Calculated properties

trigonal SrPb₂S₃ (space group P3̄m1) (on the lattice of Ba2SrS3) was studied in MS2, where its calculated minimum direct band gap equals 1.502 eV. tetragonal ordered AlAs₀.₅Sb₀.₅ (space group I4̄2d) (+1.2% biaxial strain in the (001) plane) was studied in HSE06, where its calculated minimum direct band gap equals 1.723 eV. Within HSE06, orthorhombic Al₃BP₂As₂ (space group Pmm2) is found to have a calculated minimum direct band gap of 1.467 eV. Within HSE06, rhombohedral BiScBa₂O₆ (space group R3̄) (+1% biaxial strain in the (0001) plane) is found to have a calculated minimum direct band gap of 3.547 eV. Within r²SCAN50, tetragonal Al₂InBN₄ (space group P4̄2m) (at 7.5 GPa) is found to have a calculated minimum direct band gap of 6.473 eV. Within RS-DDH, tetragonal cadmium silicon phosphide (space group I4̄2d) (+3.6% uniaxial strain along [110], other dimensions held) is found to have a calculated minimum direct band gap of 1.838 eV. As measured, unstrained CdSiP2 (I-42d) has a smallest direct gap of 2.71 eV (300 K, reflectance spectra). Within TM, rhombohedral Sn₂Ge₃SeTe₄ (space group R3m) is found to have a calculated minimum direct band gap of 0.485 eV. Within HSE06, cubic BiAlBa₂O₆ (space group Fm3̄m) is found to have a calculated minimum direct band gap of 1.194 eV. monoclinic Sn₂CdPb₃S₆ (space group C2/m) was studied in r2SCAN, where its calculated minimum direct band gap equals 0.555 eV. hexagonal CuAgRb₂Te₂ (space group P6̄m2) was studied in LDA, where its calculated minimum direct band gap equals 0.196 eV. Within HSE06, cubic indium(III) nitride (space group F4̄3m) is found to have a calculated minimum direct band gap of 0.532 eV. In experiments on InN (F-43m), the band gap is 0.61 eV (zincblende, direct). Within WC, trigonal AlIn₂P₃ (space group P3m1) is found to have a calculated minimum direct band gap of 1.073 eV. orthorhombic AlIn₃P₂Sb₂ (space group Pmm2) was studied in HSE12s, where its calculated minimum direct band gap equals 0.761 eV. GaAl2N3 (space group P63mc) (at 16 GPa) was studied in HSE06, where its calculated minimum direct band gap equals 5.143 eV. Experimentally, GaAl2N3 (alloy, P63mc) has a band gap of 4.87 eV (film, optical transmittance and reflectance). KAlH2 (space group Cmcm) was studied in LAK, where its calculated minimum direct band gap equals 1.541 eV. Within DD-RSH-CAM, trigonal Zn₃CdSSe₃ (space group P3m1) (on the lattice of MgZn3SSe3) is found to have a calculated minimum direct band gap of 2.479 eV. Within HLE17, orthorhombic ZnAuCsSe₂ (space group Cmme) is found to have a calculated minimum direct band gap of 2.746 eV. orthorhombic CaSrBaAs₂ (space group Cmc2₁) was studied in HSE06, where its calculated minimum direct band gap equals 1.893 eV. cubic platinum diphosphide (space group Pa3̄) (on the lattice of PtAs2) was studied in HISS+SOC, where its calculated minimum direct band gap equals 1.933 eV. monoclinic CdAgI₃ (space group C2/m) was studied in LDA, where its calculated minimum direct band gap equals 1.344 eV. Within evGW0@r²SCAN, tetragonal BeCdZnMgSe₄ (space group I4̄) is found to have a calculated minimum direct band gap of 3.395 eV. Cd2Be2S3Se (space group R3m) was studied in sX-LDA, where its calculated minimum direct band gap equals 2.231 eV. trigonal ordered HgS₀.₂₅Te₀.₇₅ (space group P3m1) was studied in revPBE0, where its calculated minimum direct band gap equals 0.491 eV. Within HSE06+D3(BJ), trigonal Zr₃S₄Se₂ (space group P3m1) is found to have a calculated minimum direct band gap of 1.778 eV. rhombohedral Mg₅SSeTe₃ (space group R3m) was studied in BEEF-vdW, where its calculated minimum direct band gap equals 1.752 eV. Within ωB97X, monoclinic lead sesquioxide (space group P2₁/c) is found to have a calculated minimum direct band gap of 6.647 eV. trigonal Al₂GaP₃ (space group P3m1) (-2.4% uniaxial strain along [0001], other dimensions held) was studied in PBEsol, where its calculated minimum direct band gap equals 1.852 eV. Within HSE06, tetragonal Ag₂MgSiSe₄ (space group I4̄2m) (remark: doubtful) is found to have a calculated minimum direct band gap of 1.450 eV. Within HSE06, alpha-lead(IV) oxide (+0.5% uniaxial strain along [100]) is found to have a calculated minimum direct band gap of 0.351 eV, an energy relative to the unstrained structure of 0.115 meV/atom and a tension-positive uniaxial stress of 0.510 GPa. Within HSE06, rhombohedral AlBP₂ (space group R3m) is found to have a calculated minimum direct band gap of 2.408 eV. K2AgCuTe2 (space group P-6m2) was studied in r2SCAN, where its calculated minimum direct band gap equals 0.832 eV. Na4AuHCl2 (space group P2/m) was studied in HSE06, where its calculated minimum direct band gap equals 2.686 eV.